Calculated properties

* α-quartz SiO2 [#154]: RS-DDH calculated smallest direct gap 10.45 eV [measured: SiO2 (P42/mnm): optical gap = 8.75 eV (single crystal, 290 K, optical absorption threshold)]
* In5AlAs6 [P3m1]: HSE calculated band gap 0.7 eV
* stannite Cu2ZnSiTe4 [#121], (001) biaxial strain, ε = +1.6%: GGA-PBEsol energy relative to the unstrained cell 2.771 meV/atom, mean in-plane stress, positive in tension 1.082 GPa
* TaP [#109], uniaxial [001] strain of +1%: GGA-PBEsol energy relative to the unstrained cell 1.133 meV/atom, uniaxial stress, positive in tension 2.147 GPa
* Nb2MoIr3Co6 [#47], (001) biaxial strain, ε = +1.2%: PET-OMat-S (machine-learned potential) volume 13 Å³/atom
* CdBe4S3Te2 [#44]: HSE calculated band gap 1.6 eV
* Nb3Cr3Ge2 [#155]: PET-OMat-S (machine-learned potential) volume 15 Å³/atom
* Ni2In [#63]: r²SCAN reflectance at 589 nm 55.93 %, refractive index at 589 nm 1.852, extinction coefficient at 589 nm 2.945, refractive index at 193 nm 1.381, extinction coefficient at 193 nm 2.275
* K3AsP2 [C2/c]: SCAN electron effective mass 1.98 m_e
* C8H2F4O4 [C2/m], at 4.5 GPa: r²SCAN+D4 (remark: doubtful) electron effective mass 2.99 m_e
* ordered GaSi0.5Ge0.5O3 [#157]: GGA-PBEsol volume 12 Å³/atom
* ordered InTe0.25S0.75 [#6]: HSE calculated band gap 1.7 eV